DFT results

Formula & Space group & Case & expt. & Theory & Remark & Result \\
\hline
HfPdCuIn & F-43m & +3% biaxial strain in the (110) plane & - & DFT (LDA) & - & DOS within ~0.2 eV of EF 0.407 states/eV per atom; average vF 4.948 10⁵ m/s \\
tetragonal AgPd2W & P4/mmm, no. 123 & ε_biax = +0.75% in the (001) plane & - & MACE-MPA-0 (machine-learned potential) & - & volume per atom 16.2 A^3/atom \\
tetragonal IrMo2Nb & P42/mmc, no. 131 & - & - & DFT (PBEsol) & without LO-TO splitting & highest phonon wavenumber at q = 0 (without LO–TO splitting) 339 cm-1 \\
orthorhombic AgAu2In & Pmm2, no. 25 & - & - & DFT (r2SCAN) & - & crystallographic density Dx 13.51 g/cm³; average nearest-neighbor distance 2.819 angstrom; unit cell dimension a 3.483 angstrom; b lattice parameter 3.826 angstrom; cell parameter along the c axis 5.688 angstrom; mean first-shell distance at the Au site 3.067 angstrom \\
NiAs-type BaO & P63/mmc & - & - & rigid-ion Morse (force field) & - & volume per atom 20.9 A^3/atom \\
Ca4As2ClI & R-3m & - & - & DFT (LDA) & - & bulk modulus K 39 GPa \\
monoclinic ordered CaSn0.5Ge0.5S2 & P2/m, no. 10 & - & - & DFT (r2SCAN) & - & effective mass of electrons 0.31 mₑ \\
tetragonal GeTiY & P4/nmm, no. 129 & - & - & hybrid DFT (HSE06) & - & lowest optical phonon frequency at Γ (imaginary shown as negative) 115.3 cm-1 \\
rhombohedral AuCu3Mg2 & R-3m, no. 166 & - & - & DFT (PBEsol) & - & E_form -0.24 eV atom⁻¹ \\
monoclinic As2B3GaSb2 & Cm, no. 8 & uniaxial [010] strain of +2%, laterally clamped & - & DFT (r2SCAN) & doubtful: differences from other cells or methods may come from unequal k-meshes, smearings or other settings; without LO-TO splitting & highest phonon wavenumber at q = 0 (without LO–TO splitting) 618 cm-1 \\
CrB-type BNb & - & ε_biax = +3% in the (010) plane & unstrained BNb (Cmcm): volume = 11.39 Å³/atom (diffraction) & hybrid DFT (HSE06) & - & volume per atom 11.8 A^3/atom \\
L12 CrNi3 & Pm-3m, no. 221 & - & - & SevenNet-l3i5 (machine-learned potential) & - & volume per atom 11.1 A^3/atom \\
cubic BaBiKO6W & F-43m, no. 216 & - & - & PET-OMAD-S (machine-learned potential) & - & volume per atom 15.2 A^3/atom \\
AlB4N5 & I-4m2 & -2.25% biaxial strain in the (001) plane, other dimensions held & - & PET-OMAD-S (machine-learned potential) & - & strain-induced change in total energy 16.97 meV per atom; direction-averaged in-plane stress σip (positive for tension) -18.96 GPa \\
cubic BiPd4Sn & F-43m, no. 216 & - & - & HISS & without LO-TO splitting & highest phonon wavenumber at q = 0 (without LO–TO splitting) 283 cm-1 \\
tetragonal AgAlS4Sn & I-4, no. 82 & ε_biax = +0.8% in the (001) plane & - & DFT (PBEsol) & - & strain-induced change in total energy 0.293 meV per atom; direction-averaged in-plane stress σip (positive for tension) 0.251 GPa \\
monoclinic Br6Ca2Pb & C2/m, no. 12 & - & - & DD-r2SCANH & - & calculated smallest direct gap 5.538 eV \\
IrNi & Pm-3m & on the lattice of IrAl & - & vdW-DF2 & without LO-TO splitting & highest phonon wavenumber at q = 0 (without LO–TO splitting) 172 cm-1 \\
TaNb2SiC4 & P3m1 & - & - & PET-OMat-S (machine-learned potential) & - & lowest optical phonon frequency at Γ (imaginary shown as negative) 53.09 cm-1 \\
trigonal MgO2Sr & P3121, no. 152 & - & - & DFT (r2SCAN) & - & volume per atom 15.3 A^3/atom \\
tetragonal P2Pd2Y & P4/mmm, no. 123 & - & - & LAK & - & E_form -0.83 eV atom⁻¹ \\
orthorhombic AlLa2Pt2 & Immm, no. 71 & - & - & HISS & without LO-TO splitting & highest phonon wavenumber at q = 0 (without LO–TO splitting) 272 cm-1 \\
tetragonal Co2GaSc3 & P4/mmm, no. 123 & - & - & DFT (PBEsol) & - & unit cell dimension a 3.137 angstrom; cell parameter along the c axis 9.645 angstrom; crystallographic density Dx 5.641 g/cm³; average nearest-neighbor distance 2.696 angstrom \\
monoclinic ordered RbIBr0.5Cl0.5 & Cm, no. 8 & strained +1.12% in shear between [001] and [010] & - & DFT (PBEsol) & without LO-TO splitting & highest phonon wavenumber at q = 0 (without LO–TO splitting) 186 cm-1 \\
Ag3AsSe4 & P-43m & -2.4% biaxial strain in the (111) plane, other dimensions held & - & DFT (r2SCAN) & doubtful & DOS within ~0.2 eV of EF 0.348 states/eV per atom \\
CoNiCuAl2 & P3m1 & - & - & hybrid DFT (HSE06) & - & E_form -0.13 eV atom⁻¹ \\
trigonal Al2BInSb4 & P3m1, no. 156 & - & - & MACE-MPA-0 (machine-learned potential) & - & volume per atom 28.5 A^3/atom \\
Ti2Bi & I4/mmm & +3% biaxial strain in the (100) plane, other dimensions held & - & DFT (r2SCAN) & - & DOS within ~0.2 eV of EF 1.094 states/eV per atom; strain-induced change in total energy 23.26 meV per atom; direction-averaged in-plane stress σip (positive for tension) 5.459 GPa \\
Pt2CdGa & P4/mmm & - & - & mBEEF & - & volume per atom 15.6 A^3/atom \\
triclinic Mg3S2Se2Te2Zn3 & P1, no. 1 & - & - & r2SCAN+D3(BJ) & doubtful & hole effective mass (harmonic mean over directions) 0.656 mₑ \\
CaMgS2 & P4/mmm & - & - & TASK & - & effective mass of electrons 0.44 mₑ \\
tetragonal As2BaBe2 & I4/mmm, no. 139 & - & - & SCAN & - & hole effective mass (harmonic mean over directions) 0.180 mₑ \\